Within HSE06 hybrid DFT, zinc hexafluorotitanate (space group R-3) is found to have a calculated band gap of 6.85 eV.
ZrTi2N (space group C2/m) was studied in MS-PBEl, where its density of states within about 0.4 eV of the Fermi energy equals 0.585 states/eV per atom.
PtRu (space group Pmma) was studied in PBEsol+DMFT, where its largest long-lived d-shell local moment in the paramagnetic state equals 0.297 μ_B, its max. instantaneous d moment equals 1.629 μ_B and its quasiparticle mass enhancement factor m*/mb equals 1.211.
ordered W₀.₇₅Mo₀.₂₅STe (space group P3m1) ((0001) in-plane biaxial strain of -3%, no out-of-plane cell relaxation) was studied in HISS, where its calculated band gap equals 0.00 eV.
KNa2SbO4 (space group I-42m) was studied in DFT-LDA, where its volume per atom equals 15.3 Å3/atom.
1T-tantalum diselenide (+0.8% [11-20] uniaxial strain) was studied in r²SCAN+D3(BJ), where its volume per atom equals 22.1 Å3/atom. As measured, unstrained TaSe2 (P63/mmc) has a volume of 21.75 Å³/atom (diffraction).
Mg6SeTe5 (space group R3) (+1% biaxial strain in the (10-10) plane) was studied in GGA-PBEsol, where its wavenumber of the lowest-lying optical phonon at the Brillouin zone centre (negative if imaginary) equals 38.63 1/cm.
Pt₄NiAl₃ (space group I4/mmm) was studied in HSE06 hybrid DFT, where its formation enthalpy equals -0.98 eV/atom.
Au₂SrBa₄S₂O₆ (space group C2/m) was studied in MACE-MPA-0 (machine-learned potential), where its formation enthalpy equals -1.82 eV/atom.
Zn₂Ta (space group I4/mmm) was studied in r2SCAN meta-GGA, where its phonon-induced electrical resistivity parallel to the basal plane at 300 K equals 7.399 μΩ cm, its 300 K lattice-scattering resistivity along c equals 26.33 μΩ cm, its electron-phonon coupling constant λ equals 0.269 and its mean free path le of conduction electrons at 300 K equals 14.66 nm.
Ag₃Sb (space group Pmmn) (ε_biax = +1.5% in the (010) plane) was studied in r2SCAN meta-GGA, where its density of states within about 0.2 eV of the Fermi energy equals 0.189 states/eV per atom, its E_strain equals 2.729 meV atom⁻¹ and its direction-averaged in-plane stress σip (positive for tension) equals 1.541 GPa.
Within GGA-PBEsol, Al₂RhRu₂Ti (space group P4mm) is found to have a formation enthalpy of -0.83 eV/atom.
Nb₂Ta₃CN₄ (space group P-6m2) was studied in GGA-PBEsol, where its ρ(300 K) equals 21.1 μΩ cm.
Within GGA-PBEsol, Ga₃PSb₂ (space group I-4m2) is found to have a volume per atom of 25.5 Å3/atom.
Within r2SCAN meta-GGA, GeSi6C7 (space group I-4m2) (remark: doubtful) is found to have an electron effective mass of 0.32 m_0.
GaAl3 (space group C2/m) was studied in PET-MAD-S 1.6 (machine-learned potential), where its formation enthalpy equals 0.04 eV/atom.